With DFT-LDA, we obtain for Rb₂InLuS₄ [P2/m] a calculated band gap Eg of 1.29 eV.
Calculations on ordered Mg₀.₂₅Zn₀.₇₅S₀.₅Se₀.₅ [R3m] (+1% strain applied along the [0001] axis) with r2SCAN meta-GGA yield a lowest zone-center optical phonon frequency (negative if imaginary) of 46.30 cm⁻¹, an average ε∞ of 5.370, an orientationally averaged refractive index in the long-wavelength limit of 2.317 and a birefringence (ne − no) of -0.003.
With optB86b-vdW, we obtain for ordered ZrPtSe₃.₅Te₀.₅ [P3m1] (+1.5% strain applied along the [1-100] axis) a D(E) averaged from about 0.4 eV below to about 0.4 eV above EF of 0.280 states/eV per atom.
Calculations on MgRuRhSi [F-43m] with AM05 yield a D(E) averaged from about 0.2 eV below to about 0.2 eV above EF of 0.307 states/eV per atom and a ⟨vF⟩ of 7.483 10⁵ m/s.
With optB88-vdW, we obtain for Pb₆CdSTe₆ [R3m] ((0001) in-plane biaxial strain of +1.5%) a calculated direct gap Eg,dir of 0.636 eV.
With DFT-LDA, we obtain for ordered Si₀.₇₅Ge₀.₂₅SSe [P1] a me* of 0.80 mₑ.
Calculations on WTa₃C₄ [Amm2] with PET-OMAD-S (machine-learned potential) (remark: without LO-TO splitting) yield a highest-frequency Γ mode without LO–TO splitting of 740 cm⁻¹.
With HSE06 hybrid DFT, we obtain for Ga₃NP₂ [Imm2] a calculated direct gap Eg,dir of 1.224 eV.
Calculations on CuSn₄ [Ccce] (-1% strain applied along the [010] axis) with PET-MAD-S 1.6 (machine-learned potential) (remark: doubtful; without LO-TO splitting) yield a highest-frequency Γ mode without LO–TO splitting of 159 cm⁻¹.
With r2SCAN meta-GGA, we obtain for NaYSeTe [I2₁2₁2₁] a calculated direct gap Eg,dir of 2.743 eV.
Calculations on RbY2TlSe4 [P-6m2] with PET-MAD-S 1.6 (machine-learned potential) yield a ΔEf of -1.84 eV/atom.
Calculations on NbCo₃Al₂ [P4/mmm] (at p = 5 GPa) with DFT (PBEsol) yield a calculated band gap Eg of 0.00 eV.
Calculations on ScBiOS₂ [Ima2] with BLYP yield an average volume per atom of 21.1 Å³ per atom.
With r2SCAN meta-GGA, we obtain for BaSr₃Ca₂S₆ [Cm] a mean interatomic distance between barium and its 6 nearest neighbouring atoms of 3.111 Å and a mean interatomic distance between strontium and its 6 nearest neighbouring atoms of 3.020 Å.
Calculations on TiPtCu [P4/nmm] with r²SCAN+SOC yield a ΔEf of -0.62 eV/atom.
With r2SCAN meta-GGA, we obtain for Cs₂AuGaH₆ [Cm] an average volume per atom of 20.4 Å³ per atom.
With DFT-LDA, we obtain for KAsF₆ [R-3] (-1.5% strain applied along the [0001] axis) a calculated band gap Eg of 4.74 eV.
Calculations on Co₃PtSi₈ [Pm-3m] with DFT (PBEsol) yield a ΔEf of -0.56 eV/atom.
With PBE0, we obtain for Ca₆SeSTe₄ [C2/m] (keeping the Sr₆SeSTe₄ lattice) a calculated band gap Eg of 3.33 eV.
Calculations on Ta₃Pd₂ [I4/mmm] with EAM (force field) yield an average volume per atom of 17.3 Å³ per atom.
Calculations on YAg₂Al [Fm-3m] with WC yield a D(E) averaged from about 0.2 eV below to about 0.2 eV above EF of 0.361 states/eV per atom and a ⟨vF⟩ of 6.750 10⁵ m/s.
Calculations on NiAgGaAl [F-43m] with r2SCAN meta-GGA yield a room-temperature resistivity of 12.0 μΩ·cm.
Calculations on VC [Cmcm] with HSE06 hybrid DFT yield a D(E) averaged from about 0.2 eV below to about 0.2 eV above EF of 0.325 states/eV per atom and a ⟨vF⟩ of 6.627 10⁵ m/s.
With DFT-LDA, we obtain for Ni₂Ga₂Al [P-3m1] an average volume per atom of 13.0 Å³ per atom.
With HSE06 hybrid DFT, we obtain for Y₂NiZnC [P4/mmm] an incompressibility of 101 GPa.
Calculations on V₅Si [Cmmm] with r2SCAN meta-GGA (remark: without LO-TO splitting) yield a highest-frequency Γ mode without LO–TO splitting of 397 cm⁻¹.
In the lab, MgPbF6 (R-3) shows a volume of 13.88 Å³/atom (diffraction). With r²SCAN+SOC, we obtain for MgPbF₆ [R-3] an average volume per atom of 13.7 Å³ per atom.
With r2SCAN meta-GGA, we obtain for ScNbGe [P4/nmm] an average volume per atom of 19.0 Å³ per atom.
With LDA+SOC, we obtain for V2Mo3 [R-3m] a D(E) averaged from about 0.2 eV below to about 0.2 eV above EF of 0.626 states/eV per atom.
In experiments on LiBr (NaCl structure, Fm-3m), the band gap is 7.6 eV. With sX-LDA, we obtain for LiBr [P4₂/mnm] a calculated direct gap Eg,dir of 5.561 eV.
With SCAN0, we obtain for SrC₂-I ((001) in-plane biaxial strain of -4.5%) a calculated band gap Eg of 3.54 eV.
Calculations on TaNb₂AsBi₂ [Imm2] with HSE06 hybrid DFT yield a calculated band gap Eg of 0.00 eV.